Calculated properties

Calculations on thiospinel FeInCrS4 (space group Imma, orthorhombic) with r²SCAN yield a calculated density of 4.26 g/cm^3, an energy above the convex hull of competing phases of 28 meV atom⁻¹ and an atomisation energy per atom of 3.98 eV/atom.
Calculations on Co1 F1 O3 Sr2 (space group Fmm2, orthorhombic) with r2SCAN+U+rVV10 yield a magnetic moment per atom of 0.00 μB per atom.
With PBE, we obtain for YRe2Os2B4 (space group P-4) a ΔHf of -0.36 eV/atom.
Calculations on B3 Ir2 Pd1 (space group P63/mmc, hexagonal) with r²SCAN yield a magnetic moment per atom of 0.00 μB per atom.
In the lab, Rb2Nb2P2S11 (P21/m) shows a volume of 25.52 Å³/atom (diffraction). With r2SCAN+rVV10, we obtain for Rb2Nb2P2S11 (space group P21/m) a cell volume per atom of 25.3 Å3/atom.
With r2SCAN+U, we obtain for Co1 F6 Rb2 (space group Fm-3m, cubic) a calculated density of 3.82 g/cm^3 and an energy above the convex hull of competing phases of -81 meV atom⁻¹.
Calculations on B6 Cu1 Si1 (space group C2/m, monoclinic) with r2SCAN+rVV10 yield a cell volume per atom of 9.2 Å3/atom.
With r²SCAN, we obtain for LiPtF6 (space group R-3) a calculated density of 5.46 g/cm^3, an energy above the convex hull of competing phases of -24 meV atom⁻¹, an atomisation energy per atom of 3.45 eV/atom and a N(EF) of 0.54 per eV per atom.
Calculations on GeO2 (space group Pa-3) with HSE06 yield a magnetic moment per atom of 0.00 μB per atom.
With HSE06, we obtain for Br9 Cs3 Sn2 (space group P3m1, trigonal) a computed bandgap of 1.21 eV.
Calculations on Ta1 Tc2 Ti2 (space group I4mm, tetragonal) with r2SCAN+rVV10 yield a ΔHf of -0.47 eV/atom.
With r²SCAN, we obtain for Co2 O6 Sb1 Tl1 (space group Cmcm, orthorhombic) a ΔHf of -1.32 eV/atom.
Experimentally, SrIBr (Pnma) has an optical gap of 5.7 eV (78 K). With HSE06+D3, we obtain for SrIBr (space group Pnma) a computed direct band gap of 4.48 eV, a calculated density of 5.14 g/cm^3 and an energy above the convex hull of competing phases of -16 meV atom⁻¹.
Calculations on LiMnPO4·3H2O (space group P3, trigonal) with r2SCAN+U+rVV10 yield a cell volume per atom of 8.0 Å3/atom.
With r²SCAN, we obtain for antifluorite K2PtCl6 (space group Fm-3m) a computed bandgap of 2.05 eV.
Calculations on AuTe2I (space group Pmma) with PBE yield a calculated density of 7.43 g/cm^3, an energy above the convex hull of competing phases of 18 meV atom⁻¹, an atomisation energy per atom of 2.40 eV/atom and a N(EF) of 0.11 per eV per atom.
With r2SCAN+rVV10, we obtain for Mn7 Rb2 Se8 (space group C2, monoclinic) a magnetic moment per atom of 0.29 μB per atom.
With r2SCAN+U, we obtain for Ca3 Cl2 Fe2 O5 (space group I4/mmm, tetragonal) a magnetic moment per atom of 0.00 μB per atom.
Calculations on Ag2 Al7 Ca3 (space group R-3m, rhombohedral) with PBE yield a magnetic moment per atom of 0.00 μB per atom.
Calculations on BaIr (space group Pnma) with r²SCAN yield a computed bandgap of 0.00 eV.
Experimentally, HgS (phase not stated) has a cohesive energy of 398.3 kJ/mol (enthalpy of atomisation at 298 K). Experimentally, HgS (trigonal, red, P3121) has a density of 8.1 g/cm³ (293 K). Calculations on mercury(II) sulfide (space group R3m, rhombohedral) with PBE yield a calculated density of 7.35 g/cm^3, an energy above the convex hull of competing phases of 111 meV atom⁻¹, an atomisation energy per atom of 1.66 eV/atom and a N(EF) of 0.01 per eV per atom.
Calculations on cesium hexafluoroniobate(V) (space group P63/mmc, hexagonal) with HSE06 yield a ΔHf of -3.31 eV/atom.
Calculations on Ni2 P1 Sc1 (space group Pnma, orthorhombic) with PBE yield a ΔHf of -0.91 eV/atom.
Calculations on YSbO4 (space group P2/c) with HSE06 yield a computed bandgap of 4.61 eV.
Calculations on Hg3ZnTe4 (space group I-42m) with r2SCAN+rVV10 yield a bulk modulus of 45 GPa.
Calculations on Ba1 Bi1 Li1 (space group P63/mmc, hexagonal) with HSE06 yield a computed direct band gap of 1.13 eV.
Calculations on Cs2ThO3 (space group P63/mcm) with r²SCAN yield a ΔHf of -2.59 eV/atom.
With r2SCAN+rVV10, we obtain for Te2 Tl1 (space group Pmmm, orthorhombic) a ΔHf of -0.15 eV/atom.
With r²SCAN, we obtain for Ca2Au3In (space group R-3m) a computed bandgap of 0.00 eV.
As measured, Be(OH)2 (P212121) has a density of 1.92 g/cm³ (behoite (β)) and a cohesive energy of 517.98 kcal/mol, or 4.4924 eV per atom (single crystal, atomization enthalpy at 298.15 K). Calculations on Be(OH)2 (space group P212121) with PBE yield a calculated density of 1.91 g/cm^3, an energy above the convex hull of competing phases of 8 meV atom⁻¹ and an atomisation energy per atom of 4.62 eV/atom.
In the lab, Cs1 P1 Pb1 S4 (Pnma) shows a volume of 28.09 Å³/atom (293 K, diffraction). Calculations on Cs1 P1 Pb1 S4 (space group Pnma, orthorhombic) with PBEsol yield a cell volume per atom of 27.6 Å3/atom.
With HSE06, we obtain for As3 S5 Sb1 Te1 (space group P21, monoclinic) a computed bandgap of 1.78 eV.